We ran DFT-PBEsol on wurtzite-derived ZnSiN$_{2}$ (+1.5% uniaxial strain along [100], other dimensions held) and found that its ε(0) is 9.9. We ran DFT-PBEsol on Ga$_{4}$PAs$_{3}$ (No. 115) (remark: doubtful) and found that its ε(0) is 15.6. We ran PBE+D3(BJ) on CsCl-type CsI (No. 221) and found that its ε(0) is 7.5. In experiments on CsI (Pm-3m), the static permittivity is 6.59. We ran PBE+D3(BJ) on HfSiO$_{4}$ (No. 216) and found that its ε(0) is 3.9. When HfSiO4 (amorphous) is measured, the static permittivity is 15. When otavite (CdCO$_{3}$) (No. 167) (-1.2% biaxial strain in the (10-10) plane) is calculated with DFT-PBE, the ε(0) is 10.2. We ran PBE+D3(BJ) on 2H-WSe2 (P63/mmc) (+1% biaxial strain in the (0001) plane) and found that its ε(0) is 13.3. As measured, unstrained WSe2 (P63/mmc) has a static permittivity of 9 (along c). When delafossite CuAlO2 (R-3m) (+0.8% biaxial strain in the (0001) plane) is calculated with DFT-PBEsol, the ε(0) is 9.5. In the lab, unstrained CuAlO2 (R-3m) shows a static permittivity of 5.5 (single crystal, along c, polarized infrared reflectance). When GeSi$_{7}$C$_{8}$ (No. 6) is calculated with DFT-PBEsol, the ε(0) is 10.7.